crystal, symmetry, case, method, remark, result, expt.
Sr4Sn4O11, P1, -, DFT-r2SCAN, -, volume 14 Å³/atom, -
Mg6Cu2In, P-62m, -, DFT-r2SCAN, -, net magnetic moment μ 0.0 μB/atom, -
LaInO, P4/nmm, -, r²SCAN+rVV10, -, modulus of rigidity (G) 16 GPa; Young's modulus of elasticity 44 GPa, -
tetragonal calcium titanate perovskite, -, "neutral V_{O} center, at the O-rich extreme", DFT-r2SCAN, -, formation energy 5.3 eV, -
FePdF6, R-3, -, r²SCAN+U, -, formation enthalpy -2.0 eV per atom, -
Ba2Hf3O8, C2/m, -, DFT-r2SCAN, -, volume 16 Å³/atom, -
Be15ZnSi16As32, I-4, -, r²SCANh, -, net magnetic moment μ 0.0 μB/atom, -
perovskite SmInO3, -, -, G0W0 from r²SCAN, 4f levels left out, bandgap calculated with G0W0 4.75 eV, "optical gap = 4.12 eV (powder, diffuse reflectance)"
Mn4FeGe, C2/m, -, DFT-r2SCAN, -, net magnetic moment μ 0.0 μB/atom, -
GdHf2N3, P-3m1, neutral V_{N} center, DFT-r2SCAN, -, M_tot(with vacancy) − M_tot(pristine) 0.01 Bohr magnetons, -
Ca2HfO4, Pbam, "(010) surface plane, on: anion", DFT-r2SCAN, -, ΔE_H* (anion site) 0.98 eV, -
SrTi2O5, Cmcm, -, DFT-r2SCAN, -, mass density 4.48 g/cm³; E_hull (compound itself excluded from the hull) 65 meV per atom; cohesive energy 6.50 eV per atom, -